Hg3SeTe4Zn2 in #160 by MACE-MPA-0 (machine-learned potential) -> energy of formation -0.29 eV per atom
Cu2Ru2YZr in #156 by PBEsol -> energy of formation -0.24 eV per atom
C54 TiGe2 in Fddd by PBE (remark: doubtful: it includes the strain energy of another functional's geometry) -> energy of formation -0.38 eV per atom
N2PbSi in #156 by PET-OMat-S+D3(BJ) (machine-learned potential) -> energy of formation -0.23 eV per atom
NTiZr in #65 by SevenNet-l3i5 (machine-learned potential) -> energy of formation -1.29 eV per atom
SSe2TeW2 in #8 by rev-vdW-DF2 -> energy of formation -0.50 eV per atom
Hf2SeS3, sheet by optB88-vdW (remark: doubtful: it includes the strain energy of another functional's geometry) -> energy of formation -1.66 eV per atom
GeSiTiV in #8 by LDA (remark: doubtful: it includes the strain energy of another functional's geometry) -> energy of formation -0.41 eV per atom
In5As3Sb2 in Cm by rev-vdW-DF2 -> energy of formation -0.12 eV per atom
GePdPt3Si3 in #6 by PBE -> energy of formation -0.60 eV per atom
α-quartz germanium(IV) oxide by PBEsol -> energy of formation -1.68 eV per atom [measured: formation enthalpy -554.6 kJ/mol, or -1.916 eV per atom (at 298 K, by fluorine reaction calorimetry)]
Al4CuRh in #97 by PBE (remark: doubtful: it includes the strain energy of another functional's geometry) -> energy of formation -0.42 eV per atom
Bi4Sb4Se11Te in #6 by RPBE+D3 (remark: doubtful: it includes the strain energy of another functional's geometry) -> energy of formation -0.32 eV per atom
Sn3N4 in P31c by PBE (remark: doubtful: it includes the strain energy of another functional's geometry) -> energy of formation 0.34 eV per atom
rhombohedral germanium(II) selenide in #160 by PET-OMat-S (machine-learned potential) (remark: doubtful: it includes the strain energy of another functional's geometry) -> energy of formation -0.23 eV per atom [measured: GeSe (Pnma): formation enthalpy -50.3 kJ/mol (298.15 K)]
C2SiTi in #186 by PBE (remark: doubtful: it includes the strain energy of another functional's geometry) -> energy of formation -0.14 eV per atom